DFT results

At the PBEsol+D3(BJ) level, zinc-blende boron monophosphide (space group #216) (+3% shear strain between [110] and [001]) shows a min. optical phonon freq. at Γ (imag. as negative) of 813.5 cm^-1. According to r2SCAN, tetragonal Cs<sub>2</sub>MoBr<sub>5</sub> (space group #123) (remark: not the ground state) has a formation energy per atom of -1.55 eV/atom. According to PET-MAD-S 1.6 (machine-learned potential), trigonal Ti<sub>3</sub>TaGa<sub>2</sub>C<sub>2</sub> (space group #156) has a mean atomic volume of 13.7 Å3/atom. According to HSE06, orthorhombic Rb<sub>4</sub>Li<sub>2</sub>BiSb (space group #38) (-3% uniaxial strain along [001]) has a min. optical phonon freq. at Γ (imag. as negative) of 40.28 cm^-1. According to PBEsol, In4NAs3 (space group Amm2) (on the lattice of In4NP3) has a density of states N(E) averaged over approximately E<sub>F</sub> ± 0.2 eV of 0.158 states/eV per atom. According to HISS+SOC, tetragonal TaRu<sub>2</sub> (space group #139) has a density of states N(E) averaged over approximately E<sub>F</sub> ± 0.2 eV of 0.398 states/eV per atom and an average Fermi velocity of 6.113 10⁵ m/s. According to PBEsol, trigonal ordered In<sub>1.5</sub>Ga<sub>1.5</sub>As<sub>2</sub>Bi (space group #156) has a density of states N(E) averaged over approximately E<sub>F</sub> ± 0.4 eV of 0.133 states/eV per atom, a Hill-averaged shear modulus G<sub>H</sub> of 21.72 GPa, a Hill Young's modulus E<sub>H</sub> of 56.97 GPa, an elastic stiffness constant C<sub>11</sub> of 82.49 GPa, an elastic stiffness constant C<sub>12</sub> of 35.57 GPa and an elastic stiffness constant C<sub>13</sub> of 31.92 GPa. According to r2SCAN, c-boron nitride (+2.4% uniaxial strain along [001]) (remark: without LO-TO splitting) has an ω<sub>max</sub>(Γ) of 1028 cm^-1. Measurements on unstrained BN (zinc blende (cubic), F-43m) find a highest zone-centre phonon of 1056 cm⁻¹ (Raman scattering). At the mBEEF level, monoclinic Sr<sub>5</sub>N<sub>2</sub>S<sub>2</sub> (space group #12) shows a formation energy per atom of -1.36 eV/atom. According to rev-vdW-DF2, SrHgIn2Ge (space group I4mm) (remark: doubtful) has a density of states N(E) averaged over approximately E<sub>F</sub> ± 0.2 eV of 0.328 states/eV per atom. According to r2SCAN, tetragonal MoPt<sub>4</sub> (space group #87) has a mean atomic volume of 15.2 Å3/atom. At the PBEsol level, orthorhombic Ti<sub>2</sub>Ir<sub>3</sub>RhSn<sub>2</sub> (space group #21) shows a density of states N(E) averaged over approximately E<sub>F</sub> ± 0.4 eV of 0.502 states/eV per atom, a Hill-averaged shear modulus G<sub>H</sub> of 93.49 GPa, a Hill Young's modulus E<sub>H</sub> of 247.2 GPa, a highest zone-center phonon frequency of the computed cell of 302.8 cm^-1, a mixing enthalpy with respect to I4/mmm TiRh<sub>2</sub>Sn and I4/mmm TiIr<sub>2</sub>Sn of -4.262 meV/atom and a Hill-averaged Poisson ratio of 0.322. According to HSE06, tetragonal ordered Ge<sub>0.5</sub>Si<sub>0.5</sub>O<sub>2</sub> (space group #82) has a mean atomic volume of 15.8 Å3/atom. At the r2SCAN level, monoclinic MgCu<sub>2</sub>SnTe<sub>3</sub>Se (space group #8) shows a min. optical phonon freq. at Γ (imag. as negative) of 50.73 cm^-1. According to r2SCAN, rhombohedral Sc<sub>2</sub>Pd<sub>3</sub>In<sub>2</sub> (space group #166) has a resistivity ρ at 300 K of 24.8 micro-ohm cm. According to MACE-MPA-0 (machine-learned potential), rhombohedral LaNi<sub>2</sub>Ga (space group #166) (remark: without LO-TO splitting) has an ω<sub>max</sub>(Γ) of 223 cm^-1. According to HSE06, tetragonal BaGa<sub>3</sub>Al<sub>4</sub> (space group #123) has a bulk modulus B of 60 GPa. According to HSE06, Cr3Al (space group Pm-3n) has a min. optical phonon freq. at Γ (imag. as negative) of 161.5 cm^-1. According to PBEsol, orthorhombic CaLaGa<sub>4</sub> (space group #44) has a Debye temperature from elastic constants of 291.3 K. According to LDA, cubic Zn<sub>3</sub>PtSn<sub>8</sub> (space group #221) has a formation energy per atom of -0.05 eV/atom. At the SevenNet-0 (machine-learned potential) level, trigonal ordered Zr<sub>0.5</sub>Ti<sub>1.5</sub>BS (space group #156) shows a bulk modulus B of 163 GPa. According to PBEsol, orthorhombic VW<sub>2</sub>NbSi<sub>4</sub> (space group #25) (remark: doubtful: it relaxed to a cell whose proportions differ from the given one's by over 8%) has a density of states N(E) averaged over approximately E<sub>F</sub> ± 0.2 eV of 0.570 states/eV per atom. According to HSE06, orthorhombic ordered In<sub>2</sub>Si<sub>0.5</sub>Ge<sub>0.5</sub>STe<sub>2</sub> (space group #38) (at 1.5 GPa) has a computed energy band gap of 0.00 eV. According to B1WC, tetragonal LiLuS<sub>2</sub> (space group #141) has a computed energy band gap of 2.94 eV. According to PBEsol, monoclinic ordered YAl<sub>0.5</sub>Ga<sub>0.5</sub>O<sub>3</sub> (space group #14) has a bulk modulus B of 199 GPa. At the PBEsol level, orthorhombic LaZrC (space group #59) shows a resistivity ρ at 300 K of 45.3 micro-ohm cm. At the PBEsol level, orthorhombic Ga<sub>2</sub>AlN<sub>2</sub>P (space group #44) shows a Debye temperature from elastic constants of 574.9 K. According to r2SCAN, cubic Ru<sub>7</sub>Al (space group #225) has a resistivity ρ at 300 K of 19.5 micro-ohm cm. According to r2SCAN, orthorhombic ordered Sn<sub>0.25</sub>Si<sub>0.75</sub> (space group #44) has a formation energy per atom of 0.15 eV/atom. According to PET-OMat-S (machine-learned potential), Ir4Ni (space group R-3m) has a bulk modulus B of 302 GPa. At the PET-OMat-S (machine-learned potential) level, trigonal SrGa<sub>2</sub>Si<sub>2</sub> (space group #164) (remark: doubtful: the cell is unstable against strain in DFT) shows a Hill-averaged shear modulus G<sub>H</sub> of 13.80 GPa, a Hill Young's modulus E<sub>H</sub> of 37.80 GPa, an elastic stiffness constant C<sub>11</sub> of 83.14 GPa, an elastic stiffness constant C<sub>12</sub> of 23.40 GPa, an elastic stiffness constant C<sub>13</sub> of 38.96 GPa and an elastic stiffness constant C<sub>33</sub> of 67.81 GPa. At the SCAN+rVV10 level, tetragonal zinc titanium nitride (ZnTiN<sub>2</sub>) (space group #122) shows an electron band mass of 0.73 m₀.